First-principles data

With MACE-MPA-0 (machine-learned potential), we obtain for AgCu4NiSn2 in Pm, monoclinic a bulk modulus K of 107 GPa. With DFT (PBE), we obtain for TiNb2N3 in Immm a cell volume per atom of 10.4 Å^3/atom. Calculations on Sc2AsPO8 in I-4m2 with PET-OMat-S (machine-learned potential) yield a cell volume per atom of 11.4 Å^3/atom. Calculations on SnSi2Ge3 in Imm2, orthorhombic with r²SCAN+SOC yield a directionally averaged hole effective mass (harmonic mean) of 0.109 m0. Calculations on hexagonal WC in P-6m2 (-4.5% biaxial strain in the (0001) plane, other dimensions held) with PET-OMat-S (machine-learned potential) yield a lowest zone-centre optic mode frequency (negative when imaginary) of 670.2 cm⁻¹. Calculations on V7Cr2Ni6 in P2/m, monoclinic with DFT (PBE) yield a cell parameter a of 8.831 angstrom, a unit-cell edge length b of 4.556 angstrom, a unit-cell parameter c of 8.934 angstrom and a lattice parameter β (conventional cell) of 90.40 degrees. Calculations on tellurium-I ([1-100], [0001] shear strain component = +1.5%) with PET-OMAD-S+D3(BJ) (machine-learned potential) (remark: doubtful: it relaxed to a cell whose proportions differ from the given one's by over 8%) yield a lowest zone-centre optic mode frequency (negative when imaginary) of 47.90 cm⁻¹. Calculations on Cu3Au-type MnNi3 ((111) plane strained biaxially by +1%) with DFT (r2SCAN) yield a Fermi-level density of states of 0.423 states/eV per atom, an avg. Fermi velocity v_F of 4.602 10⁵ m/s, a spin polarization near E_F of -26.06 % and a maximum local spin moment of 3.491 μB. When unstrained MnNi3 (Pm-3m) is measured, the ordered moment is 3.5 μB (for Mn, roughly). With DFT (PBEsol), we obtain for RbO in P63/mmc a relative energy E_rel (reference: P-62m structure) of 37.05 meV atom⁻¹. Calculations on SnWS4 in P-6m2 with hybrid DFT (HSE06) (remark: doubtful: the step to a band edge, which was taken from another method's bands, may not hold here) yield a theoretical band-gap energy of 0.34 eV. With SevenNet-0 (machine-learned potential), we obtain for Ag2GaBC2 in P-6m2, hexagonal a cell volume per atom of 11.9 Å^3/atom. With DFT (PBE), we obtain for HfTi2V2N5 in R3m, rhombohedral ((0001) plane strained biaxially by +0.8%) a cell parameter a of 3.048 angstrom, a unit-cell parameter c of 36.42 angstrom, a mass per unit volume of 7.585 g/cm³, a mean nearest-neighbour distance of 2.126 angstrom, a min. V–1NN distance of 2.091 angstrom and a longest V–X distance (X = first-shell neighbor) of 2.117 angstrom. With DFT (PBEsol), we obtain for AlB2-type yttrium diboride a cell volume per atom of 11.8 Å^3/atom. Measurements on it find a volume of 11.98 Å³/atom (diffraction). Calculations on a two-dimensional structure of ordered In0.5Ga0.5Se with rSCAN (remark: doubtful) yield an ionization potential of 6.15 eV. With DFT (PBEsol), we obtain for K4ZnP2 in R-3m a cell parameter a of 5.577 angstrom, a unit-cell parameter c of 25.92 angstrom, a mass per unit volume of 2.025 g/cm³, a mean nearest-neighbour distance of 2.809 angstrom, a min. K–1NN distance of 3.207 angstrom and a longest K–X distance (X = first-shell neighbor) of 3.880 angstrom. Experimentally, K4ZnP2 (R-3m) has a = 5.664 Å (single crystal, single-crystal X-ray diffraction). With MS2, we obtain for diamond cubic silicon a cell volume per atom of 20.1 Å^3/atom. In the lab, Si (Fd-3m) shows a volume of 20.02 Å³/atom (298 K, diffraction). With DFT (PBEsol), we obtain for LaRu3GeSi in P-6c2, hexagonal a ΔE_f of -0.54 eV atom⁻¹. With PET-OMat-S (machine-learned potential), we obtain for Hf4CN3 in Pm-3m a Voigt–Reuss–Hill shear modulus of 158.3 GPa, a VRH Young's modulus of 392.9 GPa, an elastic tensor component C11 of 530.6 GPa, an elastic tensor component C12 of 113.8 GPa, an elastic tensor component C44 of 131.6 GPa and a ν_VRH of 0.241. With DFT (PBEsol), we obtain for Mg3FeF8 in Cmmm, orthorhombic ([010], [100] shear strain component = +5.4%) a mean nearest-neighbour distance of 1.995 angstrom, a min. F–1NN distance of 1.981 angstrom and a longest F–X distance (X = first-shell neighbor) of 2.093 angstrom. Calculations on CoNi3Si8 in Pmmm, orthorhombic (under 15 GPa pressure) with PET-OMat-S (machine-learned potential) yield a cell volume per atom of 12.1 Å^3/atom. Calculations on WMo2ReS8 in P3m1 (-2% biaxial strain in the (0001) plane) with optB88-vdW yield a net magnetization of 0.00 μ_B/atom. With SevenNet-l3i5+D3(BJ) (machine-learned potential), we obtain for In6TeSe2S3 in Cm, monoclinic a cell volume per atom of 29.2 Å^3/atom. Calculations on HfZrNb2N4 in Pmm2, orthorhombic ((001) plane strained biaxially by +2%) with DFT (r2SCAN) yield a cell volume per atom of 11.5 Å^3/atom. Calculations on TlAlPAs in Cc, monoclinic with PET-OMat-S (machine-learned potential) (remark: without LO-TO splitting) yield a highest-frequency Γ mode without LO–TO splitting of 417 cm⁻¹. With GFN1-xTB (tight binding), we obtain for InB4As5 in R3m, rhombohedral a DOS within ~0.2 eV of E_F of 0.202 states/eV per atom. With hybrid DFT (HSE06), we obtain for Cd3MnSe4 in Pmm2, orthorhombic a net magnetization of 0.00 μ_B/atom. Calculations on AgAuS in Cmcm, orthorhombic ((001) plane strained biaxially by -0.75%) with DFT (PBEsol) yield a longest Ag–X distance (X = first-shell neighbor) of 2.423 angstrom. Calculations on rock-salt ScN in Fm-3m (+0.75% shear strain between [001] and [110]) with DFT (PBE) (remark: without LO-TO splitting) yield a highest-frequency Γ mode without LO–TO splitting of 285 cm⁻¹. In experiments on ScN (Fm-3m), the highest zone-centre phonon is 340.7 cm⁻¹ (film, spectroscopic ellipsometry). With DFT (r2SCAN), we obtain for TaVO5 in Pm, monoclinic (under 15 GPa pressure) an electron band mass of 1.39 m0. Calculations on Co4NiGe in P-6m2 (at 7.5 GPa) with DFT-LDA yield a net magnetization of 0.80 μ_B/atom. Calculations on ordered Na0.75Li0.25S in P-6m2, hexagonal (uniaxial [0001] strain of -2%) with DFT (PBEsol) yield an average transverse strain of 0.323 %. Calculations on CdHgSnTe4 in I-4 with DFT (PBEsol) yield a ΔE_f of -0.18 eV atom⁻¹.